Computed values

Compound & Symmetry & measured & Theory & Calculated minimum direct band gap [eV] \\
\hline
TlSbP$_2$Se$_6$ & No. 7 & TlSbP2Se6 (P21): band gap 1.68 eV (powder, diffuse reflectance) & r²SCAN+rVV10 & 1.18 \\